DFT results

HfZrH4 (C2/m, no. 12) by PET-OMat-S (machine-learned potential) → average volume per atom 8.9 A^3/atom
silver arsenate (P-43n, no. 218) by r²SCAN → average volume per atom 14.5 A^3/atom [experiment: volume 14.31 Å³/atom (diffraction)]
Sr2PbAl3Ge3H3 (R3, no. 146) by r²SCAN → average volume per atom 19.6 A^3/atom
iron palladium (P63/mmc, no. 194) by GGA-PBEsol → average volume per atom 13.3 A^3/atom
CaZn3Cu2 (P6/mmm, no. 191) by GGA-PBEsol → average volume per atom 15.9 A^3/atom
ScAlB2N4 (P3m1) by DFT-LDA → average volume per atom 8.7 A^3/atom
wurtzite gallium phosphide (P63mc, no. 186) by SevenNet-0 (machine-learned potential) → average volume per atom 20.9 A^3/atom [experiment: GaP (F-43m): volume 20.24 Å³/atom (diffraction)]
Al4SnSiO10 (Amm2, no. 38) by rigid-ion Morse (force field) (remark: doubtful: it relaxed to a cell whose proportions differ from the given one's by over 8%) → average volume per atom 10.1 A^3/atom